Compound  Symmetry  System  Theory  Remark  Result  experimental value
Hf-doped rutile TiO2 (1 Hf replacing Ti in 8 formula units)  -  (001)-oriented film under +2% biaxial strain, space group P1, axes of the ideal rutile cell with a ≤ b  PBEsol  not checked against measurements  lattice constant a 4.724 Å; lattice constant b 4.724 Å; lattice constant c 2.947 Å; volume per formula unit 32.87 Å³; largest deviation of a cell angle from 90° 0.7 degrees  -
Ta2N  P-3m1  -  RPBE  -  lattice constant a 3.1148 Å; lattice constant c 4.909 Å  a = 3.048, c = 4.918 Å (Mo2C type, pseudohexagonal)
zinc blende Al0.67Sc0.33N with Ti on 6.25% of the cation sites and compensating vacancies on 2.08% of the cation sites  -  stress-free, one quasi-random Al28Sc16Ti3N48 cell  r2SCAN+rVV10  not checked against measurements  lattice constant a 4.553 Å  -
polar orthorhombic (Pca21) HfO2 with Ce on 6.25% of the cation sites  -  (111) film, -3% biaxial strain, one Hf30Ce2O64 SQS  r2SCAN+rVV10  not checked against measurements  lattice constant a 5.177 Å; lattice constant b 4.999 Å; lattice constant c 5.034 Å  -
orthorhombic LaPd  #63  cell edges ordered a < c < b  RPBE  -  lattice constant a 4.026 Å; lattice constant b 11.274 Å; lattice constant c 4.726 Å  a = 3.947, b = 11.036, c = 4.663 Å (Guinier powder diffraction, on the paper's own axes)
Hf-site co-substituted SrHfO3 perovskite (1 Al + 1 Ta, 8-f.u. cell)  -  minimum-energy configuration among those sampled, fully optimized, P-1 symmetry, a ≤ b ≤ c in pseudocubic notation  PBEsol  not checked against measurements  lattice constant a 4.024 Å; lattice constant b 4.026 Å; lattice constant c 4.035 Å; volume per formula unit 65.37 Å³; mean bond angle at the anions that join octahedra 161.3 degrees; largest deviation of a cell angle from 90° 0.1 degrees  -
orthorhombic LaSn  #63  c < a < b setting  PBEsol  -  lattice constant a 4.768 Å; lattice constant b 11.836 Å; lattice constant c 4.388 Å  a = 4.763, b = 11.911, c = 4.409 Å (single crystal, single-crystal X-ray diffraction, on the paper's own axes)
perovskite CaZrO3  -  (111) film at 0% biaxial strain, space group P21/c, pseudocubic axes a ≤ b ≤ c  LDA  not checked against measurements  lattice constant a 3.932 Å; lattice constant b 3.981 Å; lattice constant c 3.981 Å; volume per formula unit 62.30 Å³; mean bond angle at the anions that join octahedra 144.3 degrees; largest deviation of a cell angle from 90° 0.8 degrees  -
h-BN-like AlN with 16.7% Gd substitution on the cation sublattice, layers constrained to be planar  -  stress-free, Al40Gd8N48 SQS supercell, one configuration  r2SCAN+rVV10  not checked against measurements  lattice constant a 3.417 Å; lattice constant c 4.387 Å  -
tetragonal PtPb3Bi  #136  -  r2SCAN  without dispersion, so weakly bound layers or chains may lie too far apart  lattice constant a 11.538 Å; lattice constant c 4.168 Å  -
cubic molybdenum  #229  under a sustained equitriaxial tensile stress of 2 GPa  RPBE  -  lattice constant a 3.184 Å  Mo (bcc, Im-3m) at ambient pressure: a = 3.147 Å (powder, 298 K, filings annealed 1000 C for 3 h)
MoC  P-6m2  -  r2SCAN  -  lattice constant a 2.912 Å; lattice constant c 2.817 Å; energy of formation (against diamond) -0.21 eV per atom  a = 2.9, c = 2.82 Å (γ, WC type, phase in sintered diamond-Mo composite, X-ray diffraction)